Computed values

Calculations on GeSiO4 (space group I41md, #109) with revPBE+D3(BJ) yield a directional harmonic mean hole mass ⟨1/m_h*⟩⁻¹ of 1.340 m0.

Calculations on LiSbS2 (space group C2/c, #15) with GGA-PBEsol yield a ΔE relative to R3m of -165.0 meV/atom.

Calculations on FeNi (space group Pm-3m) with r2SCAN meta-GGA yield a density of electronic states g(E) within roughly 0.2 eV on either side of the Fermi level of 1.278 states/eV per atom, a spin polarization near E_F of -77.66 % and a max. atomic spin moment m_s of 3.045 μB. When FeNi (alloy, Fm-3m) is measured, the ordered moment is 2.6 μB (for Fe, neutron diffuse scattering).

Calculations on Sc2GaAl3N6 (space group Cm, #8) (+1% biaxial strain parallel to (100)) with PET-OMAD-S+D3(BJ) (machine-learned potential) yield an energy difference ΔE with respect to the unstrained lattice of 3.046 meV/atom and an average of the two in-plane principal stresses (tension taken as positive) of 5.172 GPa.

Calculations on NaCuSe (space group P4/nmm) (+2.4% uniaxial strain along [110]) with WC yield a calculated VBM–CBM gap of 0.00 eV.

With PET-MAD-S 1.6 (machine-learned potential), we obtain for NaScBi2Sb2 (space group Amm2, #38) a V/N of 28.0 Å^3/atom.

Calculations on SiGe (space group P2/c, #13) with GGA-PBEsol yield a V/N of 17.2 Å^3/atom.

Calculations on WSSe (space group P-6m2) (on the lattice of ReSSe) with optB88-vdW yield a calculated direct band gap of 0.636 eV. Experiment gives WSSe (alloy, P63/mmc) an optical gap of 1.77 eV (1 layer, micro-photoluminescence peak).

With GGA-PBE, we obtain for Li2PdO2 (space group Immm, #71) (uniaxially strained by -2.25% along [010], zero transverse strain) a calculated direct band gap of 1.839 eV.

With MACE-MPA-0 (machine-learned potential), we obtain for NbHf2C2N (space group P3m1, #156) a V/N of 11.9 Å^3/atom.

Calculations on GeS (space group P63/mmc, #194) with revPBE yield a density of electronic states g(E) within roughly 0.2 eV on either side of the Fermi level of 0.128 states/eV per atom.

With r2SCAN meta-GGA, we obtain for Na2MnTiF8 (space group I-4, #82) a max. atomic spin moment m_s of 4.570 μB.

With vdW-DF-cx, we obtain for Pt3NiGe2Si2 (space group Pm, #6) (+0.8% biaxial strain parallel to (010)) a V/N of 15.2 Å^3/atom.

With PET-MAD-S 1.6+D3(BJ) (machine-learned potential), we obtain for Mo2S3Se (space group C2/m) a V/N of 18.6 Å^3/atom.

With GGA-PBEsol, we obtain for ScInN2 (space group R-3m, #166) (uniaxially strained by +1.6% along [0001], zero transverse strain) an average electron effective mass of 0.67 m0.

With HSE06@PBE, we obtain for Hf2N2S (space group P63/mmc, #194) a calculated VBM–CBM gap of 1.86 eV.

Calculations on Pb2ZrTiO6 (space group Pmm2, #25) with MACE-MPA-0 (machine-learned potential) yield a V/N of 14.7 Å^3/atom.

Calculations on Si3Ge2Sn (space group Imm2, #44) (ε_biax = +1% in the (001) plane, all other strains zero) with GGA-PBE yield a nearest-neighbor distance averaged over all atoms of 2.477 Å, a minimum first-shell coordination distance d_min of Sn of 2.596 Å and a d_max from Sn to its first coordination shell of 2.631 Å.

With PBE+D3(BJ), we obtain for AlB5P6 (space group P-6m2) (remark: doubtful) a c-axis lattice parameter of 20.88 Å.

With CHGNet 0.3.0 (machine-learned potential), we obtain for rutile HfO2 (uniaxially strained by +3% along [110], zero transverse strain) an energy difference ΔE with respect to the unstrained lattice of 13.57 meV/atom and an applied uniaxial stress (σ > 0 for tension) of 10.86 GPa.

Calculations on Li6MnO4 (space group P63mc, #186) with PET-OMat-S (machine-learned potential) yield a V/N of 9.7 Å^3/atom.

Calculations on HfZr2Nb2N5 (space group R3m, #160) with r2SCAN meta-GGA yield a V/N of 11.4 Å^3/atom.

Calculations on Ba2TiMoO6 (space group Fm-3m, #225) with GGA-PBE yield a ΔH_f of -2.71 eV per atom.

With GGA-PBE, we obtain for InAl7 (space group P4/mmm, #123) a density of electronic states g(E) within roughly 0.2 eV on either side of the Fermi level of 0.384 states/eV per atom.

Calculations on GeSi4 (space group C2/m) with GGA-PBE yield a V/N of 21.0 Å^3/atom.

Calculations on BaHfSb2 (space group I4/mmm, #139) with GGA-PBEsol yield a ΔH_f of -0.64 eV per atom.

Calculations on anatase TiO2 (space group I41/amd) (+1% uniaxial strain along [110], other dimensions held) with GGA-PBEsol yield an energy difference ΔE with respect to the unstrained lattice of 1.106 meV/atom and an applied uniaxial stress (σ > 0 for tension) of 3.082 GPa.

With rev-vdW-DF2, we obtain for Cd2Ga2O5 (space group P-3m1, #164) (2 GPa) a V/N of 11.6 Å^3/atom.

Calculations on Mg6CdSn (space group P4/mmm, #123) with SevenNet-0 (machine-learned potential) (remark: without LO-TO splitting) yield a top zone-centre optical mode of 204 cm^-1.

With MACE-MPA-0 (machine-learned potential), we obtain for Ba2ZrHfO6 (space group P4/mmm) a ΔH_f of -3.45 eV per atom.

With PBE0, we obtain for ScIn3N4 (space group Pm-3m, #221) (+1.2% uniaxial deformation along [111]) (remark: doubtful: the step to a band edge, which was taken from another method's bands, may not hold here) a calculated VBM–CBM gap of 1.61 eV.

With GGA-PBEsol, we obtain for PbHgSTe (space group R3m, #160) a V/N of 33.6 Å^3/atom.